Calculations on AgIn2Te3I (Cm) (element: In) with PET-OMAD, harmonic (on a structure that the potential relaxed and DFT didn't) yield a MLIP-predicted lowest ω_opt(Γ) (< 0 if imaginary) of 37 1/cm, a highest Γ-point phonon frequency without LO-TO splitting (machine-learning potential) of 187 1/cm, a lowest cell-doubling zone-boundary phonon frequency (MLIP, imaginary modes shown as negative) of 19 1/cm, a frequency of the most unstable phonon mode with a machine-learned interatomic potential (negative, or 0 if all modes are stable) of 0 1/cm, a MLIP maximum phonon frequency of 194 1/cm and an average phonon frequency from a machine-learning interatomic potential of 96 1/cm. With a learned potential, harmonic, on a structure that the potential relaxed and DFT didn't, we obtain for K3SbSe4 (I-43m) (element: K) a MLIP-predicted lowest ω_opt(Γ) (< 0 if imaginary) of 60 1/cm, a highest Γ-point phonon frequency without LO-TO splitting (machine-learning potential) of 252 1/cm, a lowest cell-doubling zone-boundary phonon frequency (MLIP, imaginary modes shown as negative) of -27 1/cm, a frequency of the most unstable phonon mode with a machine-learned interatomic potential (negative, or 0 if all modes are stable) of -27 1/cm and a MLIP maximum phonon frequency of 264 1/cm. Calculations on CaAlBO4 (I-4) with a learned potential, harmonic, on a structure that the potential relaxed and DFT didn't yield a MLIP-predicted lowest ω_opt(Γ) (< 0 if imaginary) of 156 1/cm, a highest Γ-point phonon frequency without LO-TO splitting (machine-learning potential) of 950 1/cm, a lowest cell-doubling zone-boundary phonon frequency (MLIP, imaginary modes shown as negative) of -69 1/cm, a frequency of the most unstable phonon mode with a machine-learned interatomic potential (negative, or 0 if all modes are stable) of -69 1/cm and a MLIP maximum phonon frequency of 1133 1/cm. With a learned potential, harmonic, on a structure that the potential relaxed and DFT didn't, we obtain for LiLaTi2O6 (R3) a MLIP-predicted lowest ω_opt(Γ) (< 0 if imaginary) of 90 1/cm, a highest Γ-point phonon frequency without LO-TO splitting (machine-learning potential) of 849 1/cm, a lowest cell-doubling zone-boundary phonon frequency (MLIP, imaginary modes shown as negative) of 63 1/cm, a frequency of the most unstable phonon mode with a machine-learned interatomic potential (negative, or 0 if all modes are stable) of 0 1/cm, a MLIP maximum phonon frequency of 849 1/cm and an average phonon frequency from a machine-learning interatomic potential of 350 1/cm. Calculations on AgCd (Fd-3m) with a learned potential, harmonic, on a structure that the potential relaxed and DFT didn't yield a MLIP-predicted lowest ω_opt(Γ) (< 0 if imaginary) of 104 1/cm, a highest Γ-point phonon frequency without LO-TO splitting (machine-learning potential) of 143 1/cm, a lowest cell-doubling zone-boundary phonon frequency (MLIP, imaginary modes shown as negative) of -30 1/cm, a frequency of the most unstable phonon mode with a machine-learned interatomic potential (negative, or 0 if all modes are stable) of -30 1/cm and a MLIP maximum phonon frequency of 163 1/cm. Calculations on BaO (R3m) with a learned potential, harmonic, on a structure that the potential relaxed and DFT didn't yield a MLIP-predicted lowest ω_opt(Γ) (< 0 if imaginary) of 19 1/cm, a highest Γ-point phonon frequency without LO-TO splitting (machine-learning potential) of 427 1/cm, a lowest cell-doubling zone-boundary phonon frequency (MLIP, imaginary modes shown as negative) of -7 1/cm and a MLIP maximum phonon frequency of 441 1/cm. When BaO (Fm-3m) is measured, the highest zone-centre phonon is 146 cm⁻¹ (infrared TO mode). Calculations on LiAuTe (F-43m) (element: Te) with a learned potential, harmonic, on a structure that the potential relaxed and DFT didn't yield a MLIP-predicted lowest ω_opt(Γ) (< 0 if imaginary) of 101 1/cm, a highest Γ-point phonon frequency without LO-TO splitting (machine-learning potential) of 237 1/cm, a lowest cell-doubling zone-boundary phonon frequency (MLIP, imaginary modes shown as negative) of 26 1/cm, a frequency of the most unstable phonon mode with a machine-learned interatomic potential (negative, or 0 if all modes are stable) of 0 1/cm, a MLIP maximum phonon frequency of 295 1/cm and an average phonon frequency from a machine-learning interatomic potential of 143 1/cm. Calculations on NaAlSi3O8 (C2) (element: Na) with a learned potential, harmonic, on a structure that the potential relaxed and DFT didn't yield a MLIP-predicted lowest ω_opt(Γ) (< 0 if imaginary) of 53 1/cm, a highest Γ-point phonon frequency without LO-TO splitting (machine-learning potential) of 1129 1/cm, a lowest cell-doubling zone-boundary phonon frequency (MLIP, imaginary modes shown as negative) of 44 1/cm, a frequency of the most unstable phonon mode with a machine-learned interatomic potential (negative, or 0 if all modes are stable) of 0 1/cm, a MLIP maximum phonon frequency of 1199 1/cm and an average phonon frequency from a machine-learning interatomic potential of 522 1/cm. Calculations on Ca3Y6Cu5Si5 (P-6m2) (element: Ca) with a learned potential, harmonic, on a structure that the potential relaxed and DFT didn't yield a MLIP-predicted lowest ω_opt(Γ) (< 0 if imaginary) of 30 1/cm, a highest Γ-point phonon frequency without LO-TO splitting (machine-learning potential) of 344 1/cm, a lowest cell-doubling zone-boundary phonon frequency (MLIP, imaginary modes shown as negative) of 8 1/cm, a frequency of the most unstable phonon mode with a machine-learned interatomic potential (negative, or 0 if all modes are stable) of 0 1/cm, a MLIP maximum phonon frequency of 372 1/cm and an average phonon frequency from a machine-learning interatomic potential of 173 1/cm. Calculations on Na2TiH4Si2O9 (C2) with a learned potential, harmonic, on a structure that the potential relaxed and DFT didn't yield a MLIP-predicted lowest ω_opt(Γ) (< 0 if imaginary) of 55 1/cm, a highest Γ-point phonon frequency without LO-TO splitting (machine-learning potential) of 3790 1/cm, a lowest cell-doubling zone-boundary phonon frequency (MLIP, imaginary modes shown as negative) of -60 1/cm, a frequency of the most unstable phonon mode with a machine-learned interatomic potential (negative, or 0 if all modes are stable) of -60 1/cm and a MLIP maximum phonon frequency of 3791 1/cm. With a learned potential, harmonic, on a structure that the potential relaxed and DFT didn't, we obtain for BiI2ClO6 (P-3) a MLIP-predicted lowest ω_opt(Γ) (< 0 if imaginary) of -77 1/cm, a highest Γ-point phonon frequency without LO-TO splitting (machine-learning potential) of 839 1/cm, a lowest cell-doubling zone-boundary phonon frequency (MLIP, imaginary modes shown as negative) of -56 1/cm, a frequency of the most unstable phonon mode with a machine-learned interatomic potential (negative, or 0 if all modes are stable) of -77 1/cm and a MLIP maximum phonon frequency of 848 1/cm. With a learned potential, harmonic, on a structure that the potential relaxed and DFT didn't, we obtain for NaPd2In (I4/mmm) a MLIP-predicted lowest ω_opt(Γ) (< 0 if imaginary) of 114 1/cm, a highest Γ-point phonon frequency without LO-TO splitting (machine-learning potential) of 264 1/cm, a lowest cell-doubling zone-boundary phonon frequency (MLIP, imaginary modes shown as negative) of 35 1/cm, a frequency of the most unstable phonon mode with a machine-learned interatomic potential (negative, or 0 if all modes are stable) of 0 1/cm, a MLIP maximum phonon frequency of 270 1/cm and an average phonon frequency from a machine-learning interatomic potential of 146 1/cm.